compound & symmetry & system & experimental value & functional & remark & result \\
\hline
zinc blende CdS & F-43m & (1 1 0) surface plane, thickness t = 10.5 Å & CdS (phase not stated): ionisation energy = 6.7 eV (single crystal, (110) face, 1x1 surface) & GGA-PBE & - & ionization potential 5.97 eV \\
Pd2Pt2GeSi3 & Pm & - & - & WC & doubtful: it includes the strain energy of another functional's geometry & formation energy -0.61 eV per atom \\
CuInTe2 & P3m1 & (11-20) surface, 8.8 Å film & - & RPBE & - & electron affinity 4.15 eV \\
ordered GaSe0.5S0.5 & P3m1 & 2D sheet, 1 monolayer & - & HSE06@PBE & - & calculated band gap 3.11 eV \\
BiSbSeTe2 & R3m & 2D sheet, 3L & - & LDA & doubtful & electron affinity 4.82 eV \\
ordered Ge0.75Si0.25O2 & R-3 & Ga incorporated on the Ge sublattice (Ga_Ge), 1 out of 6 & - & r²SCAN & - & calculated widest gap near the Fermi level 2.463 eV; calculated gap between filled and empty levels 0.000 eV \\
MgZnCl4 & C2/m & sheet, 2 layers & - & PBE+D3(BJ) & - & calculated band gap 4.69 eV \\
α-cristobalite SiO2 & - & (1 0 0) surface plane, thickness t = 7.4 Å & bulk SiO2 (P42/mnm): optical gap = 8.75 eV (single crystal, 290 K, optical absorption threshold) & GGA-PBE & - & calculated smallest direct gap 5.497 eV \\
VNbC2 (vanadium niobium carbide) & P-6m2 & - & - & PET-OMat-S (machine-learned potential) & - & bulk modulus 292 GPa \\
rutile GeO2 & P42/mnm & - & volume = 9.23 Å³/atom (diffraction) & LDA & - & volume 9.2 Å³ per atom \\
ST12 Ge & - & (0 0 1) surface plane, 8.9 Å layer with hydrogen surface passivation & - & GGA-PBE & - & surface energy relative to the bulk and H2 molecules 0.486 J/m² \\
W2MoSi6 & C222 & (001) surface, 19.8 Å film & - & GGA-PBEsol & - & surface energy 2.25 J/m² \\